DFT results

[r2SCAN] Y3ScGa2Se6 (Cm): calculated density = 5.270 g/cm^3, average nearest-neighbour interatomic distance = 2.807 Å, length of lattice vector a = 6.988 Å, unit cell dimension b = 12.06 Å, unit-cell edge length c = 7.297 Å, β angle of the conventional unit cell = 108.6 deg
[PBEsol] Zn4S3Te (Cm), substitutional As on the S site (site 5 of 6), on 1 of 12 sublattice sites (remark: doubtful): total magnetic moment per cell = 0.339 Bohr magnetons, maximum atom-resolved spin moment = 0.091 Bohr magnetons
[PBEsol] CuFeSb (P4/nmm), (100) surface, 3.8 Å film: surface energy = 1.13 J m⁻²
[r2SCAN+D4+SOC] CdHg2Te3(100) slab (I-4m2), 9.2 Å thin film (remark: doubtful: it includes the strain energy of another functional's geometry): surface energy = 0.26 J m⁻²
[PBEsol] Ti4CuGa5 (P4/m), (101) surface, 13.1 Å film: surface energy = 2.21 J m⁻²
[PBEsol] CaPd4Bi2 (P42/mnm): V/N = 20.2 Å3/atom
[r2SCAN+D3(BJ)] Ga2TeS (C2/m), 2D sheet, 1-layer slab: ΔH_f = -0.54 eV atom⁻¹
[r2SCAN+rVV10] Y3Pt(001) slab (Pnma), 12.9 Å thin film: surface energy = 1.38 J m⁻²
[HSE06+D3] In2GaTeSe2 (Cm), 2D sheet, layer count 2: computed min. direct gap = 1.748 eV
[r2SCAN] BaSrNiPtPb6 (Amm2): polycrystalline shear wave velocity = 1.197 km/s, θ_D from the mean sound velocity = 131.4 K
[PBEsol] Ti4NO(110) slab (I41md), 12.3 Å thin film (remark: doubtful: the cells may differ in a second way, such as a distortion that only some of them made, so their differences needn't come from the stated change): work function Φ = 3.46 eV
[PBEsol] MgCu3Zn9 (P-1), neutral Zn vacancy defect (12-fold site), 26-atom supercell, referenced to the pure elements: E_f = 0.71 eV
[HSE06] half-Heusler TiNiSb(110) slab, 6.2 Å thin film: work function Φ = 4.28 eV
[r2SCAN] Sc6SiTe5 (C2/m), (010) surface, 12.2 Å film: surface energy = 0.62 J m⁻²
[r2SCAN] hafnium disilicide (HfSi2) (P6222): V/N = 16.0 Å3/atom; vs measured: HfSi2 (Cmcm): volume = 16.23 Å³/atom (diffraction)
[r2SCAN] V7Ru (Im-3m), neutral vanadium on the Ru site, cell size N_atoms = 32: avg. 1NN radial relaxation around the defect (+ outward, − inward) = 0.008 Å, maximum change in position of a host atom = 0.043 Å
[HISS] Tl2MnCl2Br4 (I4/mmm), (101) surface, 5.7 Å film: magnetic moment = 0.33 μ_B/atom
[EV93] Rb2NiS2(010) slab (Immm), 10.7 Å thin film: valence band maximum below the vacuum level = 3.08 eV
[r2SCAN+SOC] V3Ga2(100) slab (P4/mbm), 9.8 Å thin film: computed band gap E_g = 0.00 eV
[PBEsol] CaPd4In2, slab cut parallel to the (100) plane, roughly 8 angstroms thick, using the ordered phase's crystallographic axes, outermost indium atoms replaced by lead: work function Φ = 4.33 eV
[r2SCAN] Sc2Au6In(010) slab (C2/m), 15.0 Å thin film: work function Φ = 4.55 eV
[PBEsol] LaRuNAs(100) slab (P4/nmm), 4.0 Å thin film: surface energy = 1.23 J m⁻²
[r2SCAN+D3(BJ)-ATM] Sr2As (I4/mmm), substitutional Ge on the As site, on 1 of 10 sublattice sites: total magnetic moment per cell = 1 Bohr magnetons, maximum atom-resolved spin moment = 0.060 Bohr magnetons
[HSE06] Ca2Pt2In (C2/c), (100) surface, 9.7 Å film: D(E) averaged from about 0.2 eV below to about 0.2 eV above E_F = 0.420 states/eV per atom
[r2SCAN] plutonium(III) bromide (PuBr3) (P63/m): maximum atom-resolved spin moment = 5.042 Bohr magnetons
[r2SCAN+D3(BJ)] Rh8Sn(001) slab (I4/mmm), 7.7 Å thin film: surface energy = 2.76 J m⁻²
[PET-MAD-S 1.6 (machine-learned potential)] Nb2W6Mo3 (C2/m), (100) surface, 14.2 Å film: surface energy = 3.63 J m⁻²
[PBEsol] Mn4Ru4Rh4Si3Ge (P-43m): V/N = 12.8 Å3/atom
[r2SCAN+D3(BJ)] AgNCO (P21/m), Br substituting for O, 1 in 8: length of lattice vector a = 3.604 Å, unit cell dimension b = 5.883 Å, unit-cell edge length c = 5.699 Å, average distance from the impurity site to its closest neighbour = 2.692 Å, volumetric strain based on volume per atom = 3.338 %
[HSEsol] Rb2NaMnO4(010) slab (P21/m), 14.9 Å thin film: magnetic moment = 0.25 μ_B/atom
[PET-OMat-S (machine-learned potential)] InGa3AsSb3 (Pmm2), neutral As on the Sb site (site 3 of 3), 32-atom supercell, referenced to the pure elements: E_f = -0.24 eV
[HSE06] BaSr2Cu (R3m), substitutional Ca on the Sr site (site 2 of 2), on 1 of 14 sublattice sites: substitutional energy = 0.06 eV